Simulation summary

With r2SCAN+U, we obtain for orthorhombic perovskite NdScO3 a density of 6.07 g/cm³ and an energy above competing phases of -47 meV/atom. In experiments on it, the density is 6.122 g/cm³ (perovskite, from unit-cell volume).

Calculations on trigonal ordered Zr0.5Ti1.5C (P-3m1) with DFT (r2SCAN) yield a density of 4.99 g/cm³, an energy above competing phases of 78 meV/atom, a cohesive energy of 6.50 eV/atom and a states at Fermi level of 0.55 per eV per atom.

With hybrid DFT (HSE06), we obtain for rhombohedral Cs2Ca2TeO6 (R-3) a calculated band gap of 4.3 eV.

With r2SCAN+rVV10, we obtain for anticotunnite Na2S an energy of formation of -1.2 eV per atom. In experiments on Na2S (Fm-3m), the formation enthalpy is -92.4 kcal/mol (298 K).

With DFT (r2SCAN), we obtain for the (001) surface of Sr2AuIn5 (Cmcm) a work function of 3.3 eV.

With DFT (r2SCAN), we obtain for trigonal V2Mn3Ga (P-3m1) a density of 6.89 g/cm³, an energy above competing phases of -13 meV/atom, a cohesive energy of 3.94 eV/atom and a states at Fermi level of 0.50 per eV per atom.

With r2SCAN+rVV10, we obtain for orthorhombic Cd4BeTe5 (Imm2) a density of 5.72 g/cm³, an energy above competing phases of 25 meV/atom and a cohesive energy of 2.65 eV/atom.

Calculations on trigonal SrCo2F6 (P-31m) with r2SCAN+U yield a volume of 14 Å³ per atom.

With r2SCAN+U, we obtain for trigonal Mn3Nb6O11 (P-3m1) a volume of 12 Å³ per atom.

Calculations on w-BN (P63mc) with HSE06, without spin-orbit coupling yield a calculated band gap in the cell of 6.53 eV. Experimentally, BN (phase not stated) has a band gap of 6.4 eV (300 K, indirect).

Calculations on Sr(OH)Cl (P63mc) with diffusion Monte Carlo on cohesion (with LDA's fixed nodes, against r2SCAN) yield a correction by diffusion Monte Carlo to the cohesive energy of -0.01 eV per atom.

Calculations on rhombohedral CrZr3S6 (R-3) with DFT (r2SCAN) yield a bulk modulus of 57 GPa.

With hybrid DFT (HSE06), we obtain for L21 ScCu2In a calculated band gap of 0.0 eV.

With DFT (r2SCAN), we obtain for CaPrNi2O6 (P21/m) (remark: 4f moments left out) a net moment of 0.1 μB per atom.

With DFT (r2SCAN), we obtain for tetragonal CuIn3P2Te2 (P-4m2) a shear modulus of 27 GPa and a Young's modulus of 70 GPa.

With r2SCAN+rVV10, we obtain for hexagonal CsDyO2 (P63/mmc) (remark: 4f levels left out) a calculated band gap of 3.3 eV.

Calculations on MgNi2Sn (Fm-3m) with DFT (r2SCAN) yield a shear modulus of 55 GPa and a Young's modulus of 144 GPa.

With hybrid DFT (HSE06), we obtain for cubic CdSO4 (F-43m) a calculated least direct gap of 5.37 eV.

With AFQMC on cohesion (against r2SCAN), we obtain for SrBiO2Cl (Cmcm) a correction by AFQMC to the cohesive energy of 0.02 eV per atom.

With DFT (r2SCAN), we obtain for B2 TiCo (Pm-3m) (no spin) a bulk modulus of 195 GPa. Experimentally, TiCo (Pm-3m) has a bulk modulus of 154 GPa.

Calculations on hexagonal ScMn6GaGe5 (P-6m2) with PBEsol+DMFT at 600 K with a fixed double counting, paramagnetic yield a paramagnet's gap by DMFT of 0.0 eV, a largest instantaneous local moment along one axis by DMFT of 2.65 μB and a paramagnet's largest lasting local moment along one axis by DMFT of 1.95 μB.

Calculations on Hf5Ge3B (P63/mcm) with the RPA on the volume (on r2SCAN's orbitals) yield a volume by the RPA of 16.98 Å³ per atom.

Calculations on the (2 2 1) face of beta′-AuZn with DFT (r2SCAN) yield a surface energy of 0.9 J/m².

Calculations on tetragonal Ba3Gd2O7 (I4/mmm) with DFT (r2SCAN) yield a density of 6.52 g/cm³, an energy above competing phases of 100 meV/atom, a cohesive energy of 5.75 eV/atom and a states at Fermi level of 0.12 per eV per atom.

Calculations on Cu3ZnV4O14 (P1) with r2SCAN+U yield a shear modulus of 30 GPa and a Young's modulus of 80 GPa.

With G0W0 with the Wannier-Mott model (from r2SCAN), we obtain for monoclinic InTeS (P21/c) (remark: estimated for the indirect exciton, with the direct one at 1.18 eV, and with the binding by the Wannier-Mott model) a calculated optical gap by G0W0 and the Bethe-Salpeter equation of 0.67 eV.

With DFT (r2SCAN), we obtain for tetragonal BeCdSi2P4 (I-42m) a volume of 19 Å³ per atom.

With diffusion Monte Carlo on cohesion (with LDA's fixed nodes), we obtain for Sr2(CN2)Cl2 (C2/m) a cohesive energy by diffusion Monte Carlo of 5.14 eV per atom.

With DFT (r2SCAN), we obtain for cubic FeCo7 (Fm-3m) a bulk modulus of 205 GPa.

With r2SCAN+rVV10, we obtain for trigonal ordered CdTe0.2S0.8 (P3m1) a net moment of 0.0 μB per atom.

With r2SCAN+rVV10, we obtain for the (10-12) face of trigonal NaAgCdS2 (P3m1) (remark: may be polar) a surface energy of 0.5 J/m².

Calculations on monoclinic TiV5 (C2/m) with DFT (r2SCAN) yield a largest atomic moment of 1.57 μB, a magnetisation of 0.00 T and a size of the spin polarisation at Fermi level of 0.00 %.